With HSE06, we obtain for RbCsCl<sub>2</sub> [P4/mmm] a theoretical band gap of 6.44 eV. In experiments on MnBr2 (P-3m1), the band gap is 4.4 eV (film, 1 layer, 1.7 K, scanning tunnelling spectroscopy). Calculations on MnBr<sub>2</sub> [C2/m] (at the lattice parameters of MnCl<sub>2</sub>) with HSEsol yield a theoretical band gap of 3.78 eV. Calculations on Pb<sub>4</sub>SSe<sub>2</sub>Te [Pm] with LDA (remark: doubtful: the gap is so narrow that the bands may be crossed or inverted) yield a theoretical band gap of 0.13 eV. Calculations on Pt<sub>3</sub>IrGe<sub>4</sub> [Pm] with PBE+SOC yield a theoretical band gap of 0.00 eV. Experiment gives Al2ZnSe4 (phase not stated) a band gap of 3.68 eV (single crystal, 10 K, direct, A exciton series limit, E||c, excitonic reflection spectra). Calculations on Al<sub>2</sub>ZnSe<sub>4</sub> [C2] with PBE yield a theoretical band gap of 2.14 eV. In the lab, unstrained H2O (ice, P63/mmc) shows an optical gap of 7.4 eV (ultraviolet absorption edge). With r2SCAN+D3(BJ), we obtain for H<sub>2</sub>O [P4<sub>2</sub>nm] (uniaxial [001] strain of +2.4%) a theoretical band gap of 6.35 eV. Calculations on Sr2InVO6 [Fm-3m] with PBEsol yield a theoretical band gap of 1.63 eV. With PBEsol, we obtain for TaVC<sub>2</sub> [P-6] a theoretical band gap of 0.00 eV. Calculations on GaTlSeTe [Amm2] with HSE06@PBE yield a theoretical band gap of 0.94 eV. With HSE06@PBE, we obtain for La<sub>2</sub>MgS<sub>4</sub> [Fd-3m] (external pressure of 1.5 GPa) a theoretical band gap of 2.55 eV. With PBEsol, we obtain for Al<sub>8</sub>Co<sub>3</sub>Ru<sub>5</sub> [Pmmm] (+3.38% shear deformation between [010] and [001]) a theoretical band gap of 0.00 eV. With HSE06, we obtain for CsMgF3 [Pm-3m] a theoretical band gap of 9.00 eV. In the lab, BN (F-43m) shows a band gap of 6.35 eV (cubic (c-BN)). Calculations on cubic BN with PBE yield a theoretical band gap of 4.45 eV. Calculations on ZrAg3B2 [P6/mmm] (on the lattice of ZrCo3B2) with PBE yield a theoretical band gap of 0.00 eV. With LDA, we obtain for ordered CuTa0.5Nb0.5O3 [R32] a theoretical band gap of 0.53 eV. Calculations on Nb<sub>2</sub>LiNaO<sub>6</sub> [R3] (external pressure of 2 GPa) with GLLB-SC yield a theoretical band gap of 5.58 eV.